Q: What does GFN1-xTB (tight binding) give for TiWS3Se (P3m1, No. 156)?
A: The bulk modulus B0 is 60 GPa.

Q: What does DFT (PBEsol) give for simple cubic Bi (Pm-3m)?
A: The bulk modulus B0 is 54 GPa.
Experimentally, Bi (trigonal, R-3m) has a bulk modulus of 32.7 GPa (single crystal, 295 K, Reuss value from single-crystal elastic constants).

Task: estimate the PET-OMat-S (machine-learned potential) result for Pd3Ni3In2Sb2 (Pmm2).
Answer: bulk modulus B0 115 GPa

Task: estimate the MACE-MPA-0 (machine-learned potential) result for Zn6Te5O (P31m, No. 157).
Answer: bulk modulus B0 50 GPa

Task: estimate the SevenNet-l3i5 (machine-learned potential) result for TiSiO4 (F-43m, No. 216).
Answer: bulk modulus B0 105 GPa

Task: estimate the PET-MAD-S 1.6 (machine-learned potential) result for Y3ScIn4B4N12 (P3m1).
Answer: bulk modulus B0 88 GPa

Q: What does SevenNet-0 (machine-learned potential) give for CoPt2PdSi4 (Pm, No. 6)?
A: The bulk modulus B0 is 156 GPa.

Task: estimate the DFT (PBEsol) result for Cu3Au-type Au3Pd.
Answer: bulk modulus B0 179 GPa

Task: estimate the DFT (PBE) result for B1 CdS.
Answer: bulk modulus B0 73 GPa
In experiments on CdS (P63mc), the bulk modulus is 62 GPa.

Task: estimate the SevenNet-l3i5+D3(BJ) (machine-learned potential) result for ScLuO3 (P3m1, No. 156) (remark: doubtful: the cell is unstable against strain in DFT).
Answer: bulk modulus B0 165 GPa

Task: estimate the DFT (PBEsol) result for NaAlGe (F-43m, No. 216).
Answer: bulk modulus B0 48 GPa

Task: estimate the rev-vdW-DF2 result for rock-salt InN (Fm-3m, No. 225).
Answer: bulk modulus B0 167 GPa
Experimentally, it has a bulk modulus of 170 GPa.